Simulation summary

Task: estimate the DFT (PBEsol) result for Hf1 O8 Ti1 Zr2 (C222, #21) (-1.5% biaxial strain in the (010) plane).
Answer: average volume per atom 13 A^3/atom

Q: What does DFT (r2SCAN) give for Mo12IrRh3 (Fm-3)?
A: The average volume per atom is 15 A^3/atom.

Task: estimate the DFT (r2SCAN) result for Ti2GaC MAX phase (P63/mmc, #194) (+1.5% biaxial strain in the (11-20) plane).
Answer: average volume per atom 14 A^3/atom

Q: What does DFT (r2SCAN) give for Al6 Nb1 Ti1 (Cmme, #67) (at 4 GPa)?
A: The average volume per atom is 15 A^3/atom.

Q: What does GFN1-xTB (tight binding) give for Bi1 Se2 (C2/m, #12) (+1.5% biaxial strain in the (001) plane)?
A: The average volume per atom is 24 A^3/atom.

Q: What does hybrid DFT (HSE06) give for As1 Lu1 O4 (I41/a, #88)?
A: The average volume per atom is 11 A^3/atom.
In experiments on As1 Lu1 O4 (I41/amd), the volume is 12.53 Å³/atom (diffraction).

Q: What does DFT (PBEsol) give for SrMg3PbN4 (P1) (Cm order with 46% unlike pairs) (remark: doubtful: it relaxed to a cell whose proportions differ from the given one's by over 8%)?
A: The average volume per atom is 15 A^3/atom.

Task: estimate the PET-MAD-S 1.6 (machine-learned potential) result for Al1 B2 N5 Sc2 (R3m, #160) (at 1.5 GPa).
Answer: average volume per atom 11 A^3/atom